formula & space group & method & volume [Å³/atom] & experiment \\
\hline
cubic AlP & - & r2SCAN+rVV10 & 20 & - \\
Co$_{3}$LaO$_{6}$ & Cmcm & DFT (r2SCAN) & 12 & - \\
Be2MoO4 & Pnma & DFT (r2SCAN) & 10 & - \\
NaCl-type MgSe & - & DFT (r2SCAN) & 20 & - \\
Ru$_{4}$Fe$_{8}$Ta$_{11}$Hf$_{2}$Sr$_{5}$Sb$_{13}$S$_{5}$ & P$\bar{4}$m2 & DFT (r2SCAN) & 20 & - \\
CoRe$_{3}$W & Amm2 & DFT (r2SCAN) & 14 & - \\
AgLiGe & P6$_{3}$/mmc & DFT (PBEsol) & 16 & - \\
brannerite-type ZnV2O6 & C2/m & DFT (r2SCAN) & 11 & ZnV2O6 (C2): volume 11.07 Å³/atom (diffraction) \\
Ag$_{4}$Sr$_{3}$Ba$_{3}$Te$_{14}$ & P$\bar{3}$ & r2SCAN+rVV10 & 33 & - \\
SrSn2Sb2 & P-3m1 & r2SCAN+rVV10 & 34 & - \\
Sn2TeBr2 & R-3m & r2SCAN+rVV10 & 33 & - \\
chalcopyrite In$_{0.5}$Ga$_{0.5}$As & - & hybrid DFT (HSE06) & 26 & - \\